DFT results

[GGA-PBE] Pb2ZrTiO6 (space group I4mm): calculated smallest direct gap = 2.614 eV
[GFN1-xTB (tight binding)] PtS₂ (space group #164), -1.5% uniaxial strain along [11-20], other dimensions held (remark: without LO-TO splitting): highest zone-center phonon = 344 cm⁻¹; vs measured: PtS2 (P-3m1): highest zone-centre phonon 343 cm⁻¹ (film, Raman)
[SevenNet-l3i5 (machine-learned potential)] Sr₂ZrFeO₆ (space group #225): volume = 13 Å³ per atom
[GGA-PBEsol] hexagonal close-packed Mg, -1.5% biaxial strain in the (10-10) plane: density of states within about 0.2 eV of the Fermi level = 0.389 states/eV per atom, energy relative to the unstrained cell = 3.476 meV/atom, mean in-plane stress, positive in tension = -1.372 GPa
[GGA-PBE] W7Nb (space group P-4m2): volume = 17 Å³ per atom
[PBEsol+SOC] La₂Ni₂I (space group #187), -2.25% biaxial strain in the (11-20) plane: density of states within about 0.2 eV of the Fermi level = 0.925 states/eV per atom
[PBE+D3(BJ)] HfZrSnSe₆ (space group #156) (remark: doubtful: the gap is so narrow that the bands may be inverted): hole mass (harmonic mean over directions) = 0.443 m_e
[GGA-PBE] delafossite CuInO₂, +2% biaxial strain in the (0001) plane (remark: doubtful): strain normal to the (0001) plane = -1.207 %
[GGA-PBE] GeZrO₃ (space group #221): calculated smallest direct gap = 1.813 eV
[MACE-MPA-0 (machine-learned potential)] ZnHgSTe (space group #123): bulk modulus = 55 GPa
[GGA-PBEsol] Bi₂ScAlO₆ (space group #123): volume = 12 Å³ per atom
[PET-OMAD-S (machine-learned potential)] TiSi₂O₆ (space group #5): volume = 15 Å³ per atom
[GGA-PBEsol] HgCdSeTe (space group #38): formation energy = -0.2 eV per atom
[GGA-PBE] NbMoS₄, nanosheet, -2% biaxial strain in its plane: work function = 6.0 eV
[GGA-PBE] ZnCdNi₄O₈ (space group #119): magnetic moment = 0.3 μB per atom
[SevenNet-l3i5 (machine-learned potential)] MnHfF₆ (space group #225): volume = 18 Å³ per atom